First-principles data

With rev-vdW-DF2, we obtain for NiPtO4 (space group P2/m) a mixing energy relative to NiO2 and PtO2 in the P-3m1 structure of 21.45 meV/atom.
With LDA, we obtain for the (001) surface of Fe2Co (space group Fmmm) (11.9 Å film) an average DOS within approximately ±0.2 eV of the Fermi level of 0.776 states/eV per atom, a spin polarisation in the vicinity of the Fermi level of -56.53 % and a maximum spin magnetic moment on a single atom of 2.762 μ_B.
Calculations on Ba2SrGaO (space group P4/mmm) with HISS yield an elastic tensor component C33 of 75.48 GPa, an elastic tensor component C44 of 28.06 GPa, an isotropic Poisson ratio (VRH) of 0.237, a longitudinal acoustic velocity (polycrystalline average) of 3.752 km/s, a S-wave velocity of the polycrystalline material of 2.203 km/s and a Debye temperature Θ_D from the average sound velocity of 232.9 K.
With r²SCAN, we obtain for Mg3PdAl3Ge2 (space group P-62m) an average DOS within approximately ±0.2 eV of the Fermi level of 0.181 states/eV per atom.
With r²SCAN, we obtain for La3Mn2Sb3O14 (space group R-3m) a lattice parameter a of 7.566 Å and a c of 17.77 Å. As measured, La3Mn2Sb3O14 (R-3m) has a = 7.539, c = 17.789 Å (295 K, X-ray powder diffraction).
With r2SCAN+D3(BJ), we obtain for SnWMoSe3S3 (space group Cm) a mean interatomic distance between sulfur and its 2 nearest neighbouring atoms of 2.459 Å and a mean interatomic distance between selenium and its 2 nearest neighbouring atoms of 2.572 Å.
With mBEEF, we obtain for a Mn-for-Fe substitution (MnFe) in LiFeO3 (space group R-3) (1 in every 8 substituted) a total spin moment m_s of the cell of 1 μ_B and a maximum spin magnetic moment on a single atom of 2.406 μ_B.
Calculations on the (110) surface of Y3Au2Ga (space group P4/mmm) (7.5 Å film) with PBEsol yield an average DOS within approximately ±0.2 eV of the Fermi level of 0.935 states/eV per atom.
Calculations on a Ba-for-Ce substitution (BaCe) (21-fold site) in CeNiB4 (space group I4/mmm) (1 in every 4 substituted) with HSE06 yield an average DOS within approximately ±0.4 eV of the Fermi level of 0.433 states/eV per atom.
Calculations on a neutral P vacancy (VP) in La2RuIrP2O2 (space group P-4m2) (32-atom supercell) with PBEsol yield an average DOS within approximately ±0.4 eV of the Fermi level of 0.212 states/eV per atom.
Calculations on a V5Mo4Rh(110) slab (space group P4/mmm) (8.6 Å slab) with HSE06 (remark: doubtful: it includes the strain energy of another functional's geometry) yield a surface formation energy of 2.90 J/m2.
Calculations on the (10-10) surface of CaZnO2 (space group P3121) (15.7 Å film) with PBEsol+D3(BJ) (remark: doubtful: it includes the strain energy of another functional's geometry) yield a surface formation energy of 1.45 J/m2.